Computed values

When MgS (Fm-3m) is measured, the volume is 17.61 Å³/atom (diffraction). With DFT (LDA), we obtain for MgS (space group F-43m) an average volume per atom of 22.4 Å³/atom.

Experiment gives CdAl2S4 (I-4) a volume of 22.82 Å³/atom (diffraction). With PET-OMat-S (machine-learned potential), we obtain for cadmium aluminum sulfide (space group I4/m, tetragonal) an average volume per atom of 24.3 Å³/atom.

Calculations on Si₃C (space group C2/m, monoclinic) (+1.5% biaxial strain in the (001) plane) with DFT (PBEsol) yield an average volume per atom of 14.8 Å³/atom.

With hybrid DFT (HSE06), we obtain for CdHg4SeS2Te2 (space group Cm) an average volume per atom of 30.1 Å³/atom.

When CuI (F-43m) is measured, the volume is 29.08 Å³/atom (diffraction). With r2SCAN+D3(BJ), we obtain for copper monoiodide (space group Cmme, orthorhombic) an average volume per atom of 30.0 Å³/atom.

Calculations on Cs₃TeO₄F (space group P4̄3m, cubic) with DFT (PBEsol) yield an average volume per atom of 25.6 Å³/atom.

Calculations on LiCuZn2 (space group Immm) with AM05 yield an average volume per atom of 12.2 Å³/atom.

Calculations on Ga₂Se₅ (space group I4/m, tetragonal) with DFT (r2SCAN) yield an average volume per atom of 25.3 Å³/atom.